Calculated properties

* wurtzite SiC, uniaxial [0001] strain of -1%: GFN1-xTB (tight binding) volume 11.2 Å³/atom [expt.: unstrained SiC (P63mc): volume = 10.34 Å³/atom (diffraction)]
* Ge2 N4 Si1 (Cc, monoclinic), uniaxial [010] strain of -3%: PET-MAD-S 1.6+D3(BJ) (machine-learned potential) volume 10.4 Å³/atom
* C1 Ge4 Pb1 Si4 (R3m, rhombohedral): GFN1-xTB (tight binding) volume 21.7 Å³/atom
* Hf2Sn3O10 (R-3m): SevenNet-l3i5 (machine-learned potential) volume 11.3 Å³/atom
* AlSb (Cmcm), -3% uniaxial strain along [010]: revPBE volume 24.2 Å³/atom [expt.: unstrained AlSb (F-43m): volume = 28.86 Å³/atom (diffraction)]
* C1 Hf1 N1 Ti1 (R3m, rhombohedral): PET-OMAD-S (machine-learned potential) volume 10.7 Å³/atom
* Si5 Sn1 (C2/m, monoclinic): PET-OMat-S (machine-learned potential) volume 22.6 Å³/atom
* CsRbGa2BrCl5 (Imm2): DFT (PBEsol) volume 28.1 Å³/atom